cubic Pb in Fm-3m, No. 225, (3 3 2) surface plane, unreconstructed, vicinal to (111) / PBEsol (remark: not checked against measurements) / work function: 3.82 eV [measured: Pb (Fm-3m): work function = 4.06 eV (photoelectric)]
bare ZrN(100) / r2SCAN+rVV10 / work function: 2.29 eV
orthorhombic IrSi in Pnma, No. 62, (1 0 2) surface plane, outer planes as cut: Ir/Si/Ir/Si at depths of 0.0/0.6/0.9/1.0 Å, axes: 5.6 × 3.3 × 6.3 Å / r2SCAN+rVV10//rev-vdW-DF2 (remark: not checked against measurements) / work function: 5.15 eV [measured: IrSi (Pnma): work function = 5.08 eV (photoemission in UHV)]
one-atom-thick Zn film lattice-matched to Cu(100) / RPBE (remark: the added element's arrangement is assumed) / work function: 4.19 eV
cubic CoSi2 in Fm-3m, No. 225, (1 1 0) surface plane / rev-vdW-DF2 (remark: not checked against measurements) / work function: 5.11 eV [measured: CoSi2 (Fm-3m): work function = 4.62 eV (polycrystal)]
orthorhombic RhSi in Pnma, No. 62, (0 1 1) surface plane, outer planes as cut: Rh2/Si2/Si2/Rh2 at depths of 0.0/0.7/1.8/2.5 Å, axes: 5.6 × 3.1 × 6.4 Å / rev-vdW-DF2 (remark: not checked against measurements) / work function: 4.65 eV
hexagonal WAl5 in P6322, No. 182, (10-11) surface plane, outer planes as cut: Al/Al/Al/Al at depths of 0.0/0.3/0.6/0.9 Å, number 1 by rising energy of 2 such terminations, which differ deeper down / rev-vdW-DF2 (remark: not checked against measurements) / work function: 4.49 eV
cubic Mo3Al in Pm-3n, No. 223, (1 1 1) surface plane, outer planes as cut: Al/Mo3/Al/Mo3 at depths of 0.0/0.7/1.4/2.1 Å / optB88-vdW//rev-vdW-DF2 (remark: not checked against measurements) / work function: 4.42 eV
free sheet of graphene / r2SCAN+rVV10 / work function: 4.27 eV
tetragonal MoSi2 in I4/mmm, No. 139, (1 1 2) surface plane, outer planes as cut: Si/Si/Mo/Si at depths of 0.0/0.7/1.3/2.0 Å, axes: 3.2 × 3.2 × 7.9 Å / r2SCAN+rVV10//rev-vdW-DF2 (remark: not checked against measurements) / work function: 4.57 eV [measured: MoSi2 (I4/mmm): work function = 4.73 eV]
monoclinic CuAl in C2/m, No. 12, (1 1 1) surface plane, outer planes as cut: Al2/Cu/AlCu/Cu at depths of 0.0/0.8/1.1/1.4 Å, axes: 12.1 × 4.1 × 6.9 Å / optB88-vdW//rev-vdW-DF2 (remark: not checked against measurements) / work function: 4.54 eV
orthorhombic NiSi in Pnma, No. 62, (1 0 2) surface plane, outer planes as cut: Ni/Si/Ni/Si2 at depths of 0.0/0.5/0.6/0.9 Å, axes: 5.2 × 3.4 × 5.6 Å / r2SCAN+rVV10//rev-vdW-DF2 (remark: not checked against measurements) / work function: 4.69 eV [measured: NiSi (Pnma): work function = 4.7 eV]